{"compound": "TlHIBr", "space_group": "Ima2, no. 46", "method": "DFT (r2SCAN)", "formation energy from the elements [eV atom⁻¹]": -0.6}
{"compound": "Pb3O4", "space_group": "Pbam, no. 55", "method": "DFT-PBEsol", "cell volume per atom [Å³ per atom]": 17, "measured": "Pb3O4 (P42/mbc): volume = 18.20 Å³/atom (293 K, diffraction)"}
{"compound": "Zr3GeO8", "space_group": "Pmmm", "method": "WC", "calculated minimum direct band gap [eV]": 1.352}
{"compound": "Ta2VCo2Ni", "space_group": "C2/m", "method": "r²SCAN+rVV10", "cell volume per atom [Å³ per atom]": 13}
{"compound": "ordered Mn2FeGe0.5Si0.5", "space_group": "P-4m2, no. 115", "method": "DFT-PBEsol", "remark": "doubtful", "compression modulus [GPa]": 241}
{"compound": "B4 MgSe", "system": "+0.75% uniaxial strain along [11-20]", "method": "DFT-PBEsol", "cell volume per atom [Å³ per atom]": 26}
{"compound": "Sc2ZnTiO6", "space_group": "R-3, no. 148", "method": "hybrid DFT (HSE06)", "remark": "without LO-TO splitting", "highest-frequency Γ mode without LO–TO splitting [cm^-1]": 726}
{"compound": "Rh3Sn", "space_group": "Pm-3m, no. 221", "method": "SevenNet-0 (machine-learned potential)", "remark": "without LO-TO splitting", "highest-frequency Γ mode without LO–TO splitting [cm^-1]": 168}